First-principles data

Sr2PdO3 (space group Immm, No. 71), (010) slab, 8.0 Å thick
functional: r²SCAN
computed smallest direct gap: 0.365 eV

NbAs2 (space group C2/m, No. 12)
functional: SCAN
computed E_gap: 0.00 eV
measured: band gap = 0 eV (a metal, no gap)

Fr2NaInBr6 (space group Fm-3m), neutral In interstitial, 30-atom cell, from the pure elements
functional: r²SCAN
ΔE_f: 2.32 eV

CuSO4 (space group P-42c, No. 112), (101) slab, 3.9 Å thick
functional: r²SCAN
total magnetic moment per atom: 0.17 Bohr magnetons per atom

PtNi6Zn2 (space group C2/m, No. 12), (100) slab, 11.3 Å thick
functional: vdW-DF
remark: doubtful: it includes the strain energy of another functional's geometry
surface energy: 1.97 J/m^2

K4H3Cl (space group Cmmm, No. 65), point defect V(H)[0] (site 1 of 2), supercell of 48 atoms
functional: r²SCAN
mean outward NN displacement Δr around the defect: 0.075 Å
largest displacement of a host atom: 0.106 Å

CdCN2 (space group R-3m, No. 166), point defect Zn(Cd), 1 out of 8
functional: LDA
remark: doubtful: it includes the strain energy of another functional's geometry
energy of substitution: -0.40 eV

Zr2RuZn (space group P4/mmm)
functional: LDA
remark: doubtful
average band velocity magnitude at E_F: 3.298 10⁵ m/s